PET-MAD-S 1.6 (machine-learned potential) predicts that tetragonal silicon ditelluride (SiTe$_{2}$) [I-42d, no. 122] has a volume of 34.0 Å³/atom.
PBE+D3(BJ) predicts that hexagonal MoWS$_{2}$Se$_{2}$ [P-6m2, no. 187] (-0.5% biaxial strain parallel to (0001)) has an energy relative to the unstrained cell of 0.828 meV/atom and a mean in-plane stress, positive in tension of -1.328 GPa.
SevenNet-0 (machine-learned potential) predicts that SrH4As2O8 [P-1] has a volume of 12.4 Å³/atom.
GGA-PBE gives tetragonal GaInB$_{2}$N$_{4}$ [P-42m, no. 111] an elastic constant C13 of 151.0 GPa, an elastic constant C33 of 430.0 GPa and an elastic constant C44 of 143.2 GPa.
rev-vdW-DF2 predicts that tetragonal BST 50/50 (BaSrTi$_{2}$O$_{6}$) [P4/mmm, no. 123] (under an applied pressure of 1.5 GPa) has a mean electron effective mass of 0.57 m_e.
MACE-MPA-0+D3(BJ) (machine-learned potential) gives monoclinic diantimony trisulfide (Sb$_{2}$S$_{3}$) [C2/m, no. 12] (+1.5% biaxial strain parallel to (001)) a volume of 24.5 Å³/atom. In experiments on unstrained Sb2S3 (Pnma), the volume is 24.33 Å³/atom (225 K, diffraction).
PET-OMAD-S (machine-learned potential) gives tetragonal Zn$_{4}$BeTe$_{5}$ [I-4m2, no. 119] a formation energy of -0.38 eV/atom.
r2SCAN+rVV10 predicts that tetragonal AgNaSe [P4/nmm, no. 129] has a formation energy of -0.73 eV/atom.
PET-OMAD-S (machine-learned potential) gives tetragonal Ag$_{2}$NbBaSb$_{4}$ [P4mm, no. 99] a lowest optical phonon at the zone centre (negative if imaginary) of 38.62 cm⁻¹.
GGA-PBE predicts that orthorhombic Hf$_{2}$MgO$_{5}$ [Cmcm, no. 63] has a volume of 13.4 Å³/atom.
GFN1-xTB (tight binding) predicts that wurtzite SiGe [P6$_{3}$mc, no. 186] (uniaxially strained by -0.75% along [1-100]) has a volume of 23.1 Å³/atom.
HSE06@PBE predicts that Hf3ZrS3Se5 [P3m1] (+3.6% biaxial strain in the (0001) plane, other dimensions held) has a calculated band gap of 1.45 eV.
rigid-ion Morse (force field) gives tetragonal barium metatitanate ((110) in-plane biaxial strain of +3%, no out-of-plane cell relaxation) (remark: doubtful) an energy relative to the unstrained cell of 26.44 meV/atom and a mean in-plane stress, positive in tension of 10.23 GPa.
r²SCAN gives β-tritin tetranitride [P6$_{3}$/m, no. 176] (uniaxially strained by -1.5% along [0001]) a volume of 16.5 Å³/atom.
r²SCAN gives rhombohedral TiMg [R-3m, no. 166] (using the MgHf cell parameters) a density of states within about 0.2 eV of the Fermi level of 0.944 states/eV per atom and a mean Fermi velocity of 2.395 10⁵ m/s.
HSE predicts that cubic strontium titanium trioxide has a calculated smallest direct gap of 3.618 eV. Measurements on it find a smallest direct gap of 3.74 eV (photoelectrolysis quantum efficiency).
GGA-PBE gives trigonal Cd$_{2}$SSe [P3m1, no. 156] (-1.2% biaxial strain parallel to (0001)) an energy relative to the unstrained cell of 2.438 meV/atom and a mean in-plane stress, positive in tension of -1.017 GPa.
PET-MAD-S 1.6 (machine-learned potential) gives TaNbN2 [P-6m2] (at 3 GPa) a volume of 10.5 Å³/atom.
PW91 predicts that rhombohedral RuV$_{2}$TiO$_{6}$ [R3, no. 146] (+1% biaxial strain parallel to (0001)) has a density of states within about 0.2 eV of the Fermi level of 0.433 states/eV per atom, a spin polarisation near the Fermi level of 96.93 % and a largest spin moment on one atom of 1.728 μB.
GGA-PBE predicts that orthorhombic thallium lead triiodide (TlPbI$_{3}$) [Cmcm, no. 63] has a lattice constant a of 4.695 Å, a lattice constant b of 15.50 Å, a lattice constant c of 11.99 Å, a density of 6.033 g/cm³, a mean distance to the nearest neighbour of 3.309 Å and a shortest distance from I to its first shell of neighbours of 3.257 Å. Experimentally, it has a = 4.625, b = 14.885, c = 11.857 Å (diffraction, on the paper's own axes) and a density of 6.6 g/cm³ (measured density).
GGA-PBEsol predicts that FeMo2 [P-3m1] (P-3m1 order with 67% unlike pairs) has a net magnetic moment of 0.65 μB/atom.
PET-OMat-S (machine-learned potential) predicts that Bi2O2S [I4/mmm] has a volume of 18.1 Å³/atom.
PET-OMat-S (machine-learned potential) predicts that monoclinic NiPt$_{2}$ZrGe$_{4}$ [Pm, no. 6] (uniaxially strained by -2% along [010]) has a volume of 17.0 Å³/atom.
LAK predicts that a two-dimensional structure of molybdenum(VI) sulfide (MoS$_{3}$) has an ionization energy of 6.89 eV.